LiCdCrF6 (P-31c): theory against experiment

Lattice constant a
- calculated, PBE+U: 5.193 Å
- measured: 5.086 Å (LiCaAlF6 type)
- measured: 5.08 Å (powder X-ray diffraction)

Lattice constant c
- calculated, PBE+U: 9.723 Å
- measured: 9.495 Å (powder X-ray diffraction)